formula; symmetry; system; theory; remark; result; experimental value
Mg3Pd4Ga2; P-3m1; -; optB86b-vdW; doubtful: it includes the strain energy of another functional's geometry; formation enthalpy -0.63 eV per atom; -
alpha-PbO2; Pbcn; at 6 GPa; GGA-PBEsol; -; V/N 12.9 Å3/atom; PbO2 (Pbcn) at ambient pressure: volume = 13.49 Å³/atom (diffraction)
HgSnSeTe; Amm2; -; HSE; -; N(E) within ~0.2 eV of E_F 0.312 states/eV per atom; -
YGe₃O₆H₃; R3m; -; GGA-PBEsol; -; formation enthalpy -1.46 eV per atom; -
ZnGaAlSe₂TeS; P1; -; r²SCAN; doubtful: it includes the strain energy of another functional's geometry; formation enthalpy -0.80 eV per atom; -
Mg₂Cd₅Se₂Te₅; R3m; -; r²SCAN; -; formation enthalpy -0.77 eV per atom; -
Rb₂InBiBr₆; Fm3̄m; constrained to the Rb₂InBiI₆ lattice; evGW0@r²SCAN; -; "absorption edge at α = 10 μm⁻¹ 3.742 eV; reflectance R at λ = 589 nm 9.762 %; 589 nm refractive index 1.909; Im(ñ) at 589 nm 0.000; 193 nm refractive index 1.079; Im(ñ) at 193 nm 1.012"; -
C4HClN2S2; P21/c; -; r²SCAN+D3(BJ); without LO-TO splitting; ω_max(Γ) 3171 cm⁻¹; -